DFT-r2SCAN gives tetragonal SnNi2Y2 (100) (P4/mbm) (3.6 Å film) a WF of 2.86 eV. HISS+SOC predicts that monoclinic ZnAgNiLa2 (010) (P21/m) (9.0 Å film) has a WF of 3.15 eV. As measured, VSe2 (P-3m1) has a work function of 5 eV (film, 1 layer, 300 K, synchrotron photoemission). rVV10 predicts that a sheet of VSe2 (P-6m2) (2 layers) has a WF of 5.46 eV. DFT-PBEsol predicts that monoclinic ordered CaGa1.5Al0.5 (010) (Cm) (9.0 Å film) has a WF of 3.77 eV. HISS gives rock-salt scandium monoselenide (110) (Fm-3m) (21.0 Å film) a WF of 3.00 eV. DFT (LDA) gives the (100) surface of Ag7Cu (Cmmm) (11.7 Å film) a WF of 4.68 eV. DFT-PBEsol predicts that a thin film exposing the (001) face of Al2IrSc (about 14 Å thick (on the ordered crystal's own axes), with Ga for the outermost Al) has a WF of 4.29 eV. DFT (LDA) predicts that Ti_Zr^0 in a sheet of TiZr2Se6 (36-atom cell) (remark: doubtful) has a WF of 5.61 eV. DFT (LDA) predicts that the (100) surface of BaPdSi3 (I4mm) (6.6 Å film) has a WF of 3.79 eV. BEEF-vdW gives tetragonal SnCu2LaSb (110) (P4/nmm) (4.4 Å film) (remark: doubtful: the cells may differ in a second way, such as a distortion that only some of them made, so their differences needn't come from the stated change) a WF of 4.16 eV. DFT-r2SCAN gives a thin film exposing the (100) face of Ir8Fe3 (about 8 Å thick ({510} on the underlying cubic axes)) (remark: doubtful) a WF of 5.04 eV. r2SCAN+SOC gives rhombohedral Al2PtCa (11-20) (R3m) (10.8 Å film) a WF of 3.94 eV. HSEsol gives hexagonal GaZnMg (11-20) (P-6m2) (13.0 Å film) a WF of 4.30 eV. WC predicts that a thin film exposing the (110) face of CuAu3Hf2 (about 7 Å thick, with Hg for the outermost Au) has a WF of 3.92 eV. DFT-HSE06 gives the (110) surface of La4As2TeS (Imma) (12.2 Å film) a WF of 2.67 eV. DFT-r2SCAN predicts that trigonal MoVC (11-20) (P3m1) (7.4 Å film) has a WF of 3.88 eV.